Computed values

We ran DFT (PBEsol) on the (110) surface of Fe2CoMn in P4/mmm (film 7.8 angstroms in thickness) and found that its vacuum work function is 4.93 eV.
We ran DFT (PBE) on the (10-10) surface of NiAs-type nickel bismuthide (film 14.2 angstroms in thickness) and found that its vacuum work function is 4.12 eV.
When the (001) surface of SnC in Fm-3m (9.5 Å film) is calculated with PBE+SOC, the vacuum work function is 4.11 eV.
We ran r²SCAN+rVV10 on an ultrathin sheet of carbon (C) in R-3m (1 monolayer) (remark: doubtful) and found that its vacuum work function is 4.28 eV. As measured, C (graphene monolayer, P63/mmc) has a work function of 4.63 eV (monolayer, ultraviolet photoelectron spectroscopy).
When the (010) surface of Ag2Cd in Immm (film 8.3 angstroms in thickness) is calculated with vdW-DF-cx, the vacuum work function is 4.31 eV.
We ran DFT (PBE) on the (001) surface of FeTi2S2Se2 in C2/m (10.5 Å film) (remark: doubtful) and found that its vacuum work function is 4.79 eV.
When a (010) film of NiSi2P3 (about 11 Å thick (on the ordered crystal's own axes)) is calculated with DFT-LDA, the vacuum work function is 5.69 eV.
When a (001) film of NiFe (about 9 Å thick ({10-10} on the underlying hexagonal axes)) is calculated with DFT (PBEsol), the vacuum work function is 4.65 eV.